First-principles data

Within rSCAN, a (0001) thin film of rhodium sesquisulfide (≈8 Å thick, Rh → Ir substitution at the outermost Rh sites) is found to have an ionization energy of 5.47 eV. CdMgMo2O8 in P2 was studied in PBE, where its volume per atom equals 12.1 Å³ per atom. Pb3S5Sn2 in C2/m was studied in r2SCAN, where its calculated HOMO-LUMO gap equals 0.163 eV. Within PBE, alpha-NbPd3 (100) (5.9 Å thick film) is found to have an E_surf of 2.08 J m-2. Li substituting for Be in BeZnSeTe in P3m1 (1 in 9) was studied in RPBE (remark: doubtful), where its M_tot per cell equals 0.462 μB and its maximum spin magnetic moment on a single atom equals 0.071 μB. AlCuNi (100) in Imm2 (9.7 Å thick film) was studied in PBE, where its WF equals 4.32 eV. A 2D slab of germanium phosphide in C2/m (2-layer-thick film) was studied in optB86b-vdW, where its calculated energy gap equals 0.71 eV. In the lab, bulk GeP (C2/m) shows a band gap of 0.9 eV. A neutral Cd vacancy in AlCdInO4 in R3m (simulation box of 28 atoms) was studied in PBE, where its mean outward relaxation of the nearest neighbours around the defect equals 0.044 Å and its maximum atomic displacement in the host lattice equals 0.127 Å. Within PBEsol+D3(BJ), GaIn3N4 (010) in Cm (6.9 Å thick film) is found to have an electron affinity χ of 4.59 eV. Within PBEsol, an In dopant on a Sn site in Heusler Fe2SnTi (1/8 substitution) is found to have an electronic density of states near the Fermi level (within about 0.4 eV) of 0.434 states/eV per atom. Within SevenNet-0 (machine-learned potential), YSc3In4O12 in R3 is found to have a B_0 of 153 GPa. Within vdW-DF, GeSi7 in R3 is found to have an electronic density of states near the Fermi level (within about 0.4 eV) of 0.093 states/eV per atom.